Simulation summary

formula & symmetry & case & experimental value & method & remark & computed VBM–CBM gap [eV] \\
\hline
IrCoGa2 intermetallic & P4/mmm, tetragonal & - & - & HSE12s & - & 0.00 \\
PbTi2SnO6 & Amm2 & -1.5% uniaxial strain along [100], other dimensions held & - & HSE06 hybrid DFT & - & 2.57 \\
Sr6CTeCl6 & P4/mmm, tetragonal & - & - & r2SCAN0 & doubtful & 0.50 \\
molybdenum phosphide (MoP2) & Cmc21, orthorhombic & at 6 GPa & MoP2 (orthorhombic Cmc21) at ambient pressure: band gap = 0 eV (metallic, no gap) & HSE06 hybrid DFT & - & 0.00 \\
half-Heusler TiNiGe & - & +0.8% [111] uniaxial strain & - & HSEsol & - & 0.85 \\
Cd4HgSe2Te3 & R3m, rhombohedral & - & - & GAM & - & 0.00 \\
ruthenium iodide (RuI3) & P63/mcm, hexagonal & - & - & rev-vdW-DF2 & - & 0.00 \\
tungsten molybdenum chromium nitride (W2MoCrN4) & P-6, hexagonal & - & - & BEEF-vdW & - & 0.00 \\
TiGeO4 & Cmmm, orthorhombic & - & - & GW (G0W0 from PBE) & - & 2.84 \\
OCl2 & I41/amd & - & - & HSE06+D3 & - & 3.19 \\
TaW2Ti4Cr2 intermetallic & C2/m, monoclinic & - & - & HSE06 hybrid DFT & - & 0.00 \\
Cs2ZnI4 & P21/m & on the lattice of Cs2CdI4 & - & HSE06 hybrid DFT & - & 4.31 \\
BaGe3O4 & P-62c, hexagonal & +1.6% (10-10) biaxial strain & - & B3LYP & - & 3.73 \\
In4SnSe8 & R3m & +3% uniaxial strain along [1-100], other dimensions held & - & DFT (PBEsol) & - & 0.00 \\
Zr4FeCu3 intermetallic & P4/mmm, tetragonal & - & - & DFT (PBEsol) & - & 0.00 \\
tantalum tungsten germanide (TaW2Ge) & Ama2, orthorhombic & - & - & DFT (PBEsol) & - & 0.00 \\
CaAgAsS4 & I-4, tetragonal & I-4 atomic arrangement with 100% mixed pairs & - & HSE06 hybrid DFT & doubtful: the cells may differ in a second way, such as a distortion that only some of them made, so their differences needn't come from the stated change & 3.02 \\
weberite-type La3NbO7 & Pnma, orthorhombic & -1.2% (100) biaxial strain & unstrained La3NbO7 (phase not stated): band gap = 3.9 eV (powder) & HSE06 hybrid DFT & - & 4.44 \\
Ta3V7FeAl & P3m1 & - & - & SOGGA & - & 0.00 \\
vanadium tin platinum telluride (VSn2Pt2Te10) & P-3m1, trigonal & - & - & r2SCAN+D3(BJ) & - & 0.00 \\
yttrium copper arsenide (YCu2As2) & P-3m1, trigonal & - & - & HSE06 hybrid DFT & - & 0.00 \\
PdS2O5 & C2/c, monoclinic & -1.2% (010) biaxial strain & - & HSE06 hybrid DFT & - & 2.30 \\
WNi8 & I4/mmm & -2.4% uniaxial strain along [100] & - & optB88-vdW & - & 0.00 \\
3R-Ta2CS2 & - & (0001) in-plane biaxial strain of +3%, no out-of-plane cell relaxation & - & DFT-LDA & - & 0.00 \\